Measurements on unstrained Bi1 I1 Se1 (SbSI type, Pnma) find a band gap of 1.32 eV. We ran HSE06@PBE on Bi1 I1 Se1 (No. 62) (lattice fixed to that of BiSI) and found that its theoretical energy gap is 2.1 eV.
When Ga2SeS (P-6m2) (-1% biaxial strain in the (0001) plane) is calculated with HSE06@PBE, the theoretical Eg^dir is 2.094 eV.
When SrBr2 (P42/mnm) (on the lattice of CaBr2) is calculated with PET-OMAD-S (machine-learned potential) (remark: without LO-TO splitting), the highest-frequency Γ mode without LO–TO splitting is 206 cm^-1.
When In4SbAs3 (P-43m) (+1% biaxial strain in the (001) plane) is calculated with PBEsol, the wavenumber of the lowest-lying optical phonon at the Brillouin zone centre (negative if imaginary) is 45.07 cm^-1.
We ran HSE06 on Cu4 Na2 S3 (No. 12) (+2.4% equibiaxial strain in (010)) and found that its theoretical Eg^dir is 0.606 eV.
When CrVO4-type PVO4 (-2.25% equibiaxial strain in (001)) is calculated with r2SCAN (remark: doubtful), the E(ε) − E(0) is 10.06 meV/atom.
We ran LDA on Ti8CN3 (C222) (+3.6% biaxial strain in the (001) plane) and found that its theoretical energy gap is 0.0 eV.
When Cd2 Mg1 Se4 Zn1 (No. 47) (at a pressure of 3 GPa) is calculated with PBE, the lattice parameter a is 3.910 Å, the b is 5.525 Å, the unit-cell parameter c is 7.821 Å, the theoretical density is 6.196 g/cm³, the mean distance to the closest neighbouring atom is 2.746 Å and the average Se-site bond length (6 nearest neighbors) is 2.764 Å.
When a sheet of Mo1 S2 Se6 W3 (-1% equibiaxial in-plane strain) is calculated with HSE06@PBE (remark: doubtful), the CBM depth below vacuum is 3.5 eV.
When O4 Ta1 W1 (No. 119) (at a pressure of 12 GPa) is calculated with RPBE, the average DOS within approximately ±0.2 eV of the Fermi level is 0.207 states/eV per atom.
Experimentally, unstrained Pt3Fe (disordered fcc, Fm-3m) has a saturation moment per atom of 1 μB (disordered by cold working, low temperature). When Pt3Fe (Cmmm) (+4.5% biaxial strain in the (001) plane) is calculated with TPSS, the net spin moment is 1.0 Bohr magnetons per atom.
We ran PBEsol on Hf1 O10 Zr4 (No. 166) (at a pressure of 12 GPa) and found that its atomic volume is 10 Å3/atom.
We ran SevenNet-l3i5+D3(BJ) (machine-learned potential) on Hg1 S2 Zn1 (No. 160) and found that its E_f is -0.5 eV atom⁻¹.
We ran PET-MAD-S 1.6 (machine-learned potential) on As1 Br1 Mg2 (No. 160) (remark: without LO-TO splitting) and found that its highest-frequency Γ mode without LO–TO splitting is 369 cm^-1.
We ran PET-OMat-S (machine-learned potential) on FeB-type TiSi (No. 62) (under uniaxial strain of -1% in the [010] direction) and found that its atomic volume is 15 Å3/atom.
Experimentally, unstrained CaB2SnO6 (R-3) has a volume of 10.96 Å³/atom (diffraction). When dolomite-type CaB2SnO6 (-1.5% equibiaxial strain in (10-10)) is calculated with PBE, the atomic volume is 11 Å3/atom.